Simulation summary

- AlN, (10$\bar{1}$0) face, 13.5 Å film: SCAN ionization potential 5.88 eV [experiment: AlN (P63mc): ionisation energy = 9.5 eV (air-exposed epitaxial film, unchanged after sputter and anneal, synchrotron ARUPS)]
- HgZnSSe (space group P3m1), (11$\bar{2}$0) face, 8.0 Å film: PBEsol+U ionization potential 5.68 eV
- 3R-GaSe, two-dimensional crystal, 1 layer: r²SCAN+D3(BJ) ionization potential 6.15 eV [experiment: GaSe (P-6m2): ionisation energy = 5.4 eV (ultraviolet photoemission in ultrahigh vacuum)]
- hexagonal CdS, (10$\bar{1}$0) face, 10.9 Å film: HSE06@PBE ionization potential 6.62 eV [experiment: CdS (P63mc): ionisation energy = 7.26 eV (photoemission)]
- 1T-PtSe$_{2}$ (space group P$\bar{3}$m1), two-dimensional crystal, 2 layers: LDA ionization potential 5.06 eV
- α-quartz SiO2 (space group P3121), (10-10) surface, 10.0 Å film: PW91 ionization potential 8.02 eV [experiment: SiO2 (amorphous): ionisation energy = 9.4 eV]
- Cs2GeCl6 (space group Fm-3m), (111) surface, 11.4 Å film: PBE ionization potential 6.50 eV
- In6TeSe3S2, sheet: PBE (remark: doubtful) ionization potential 6.09 eV
- CdI2-type MgCl$_{2}$, two-dimensional crystal, 3 layers: rVV10 ionization potential 8.17 eV
- rutile SnO2 (space group P42/mnm), (001) surface, 6.4 Å film: HSE06@PBE ionization potential 8.35 eV [experiment: SnO2 (P42/mnm): ionisation energy = 7.9 eV]
- Zn$_{2}$PI (space group R3m), two-dimensional crystal, 3 layers: PBE+D3(BJ) (remark: doubtful) ionization potential 3.96 eV
- MgTiO3, sheet: WC ionization potential 5.14 eV
- HfSiO$_{4}$ (space group Cmmm), (010) face, 16.4 Å film: PBE ionization potential 7.00 eV
- Sc$_{2}$SeTe$_{2}$ (space group R$\bar{3}$m), two-dimensional crystal, 1 layer: optB88-vdW ionization potential 5.28 eV
- TlGeF$_{3}$, Zn substitutional on Tl in a sheet, 1 in 4: PBEsol (remark: doubtful) ionization potential 4.37 eV
- RbSrCO$_{3}$F, slab cut parallel to the (11$\bar{2}$0) plane, about 8 Å thick, with S for the outermost O: PBEsol ionization potential 5.24 eV